How well do first-principles methods describe La2Ni2I (P-6m2)?

### Lattice constant c
| source | value | notes |
|---|---|---|
| expt. | 8.814 Å | 296 K, X-ray diffraction |
| r²SCAN | 8.868 Å | calculated |
| GGA-PBEsol | 8.697 Å | calculated |

### Lattice constant a
| source | value | notes |
|---|---|---|
| expt. | 4.139 Å | 296 K, X-ray diffraction |
| GGA-PBEsol | 4.061 Å | calculated |
| r²SCAN | 4.123 Å | calculated |